Calculated properties

Compound & Method & Bulk modulus [GPa] & observed \\
\hline
alpha-germanium(II) telluride & OFR2, Reuss's bound, as under hydrostatic pressure & 36 & bulk modulus 36.7 GPa (resonant ultrasound spectroscopy at room temperature) \\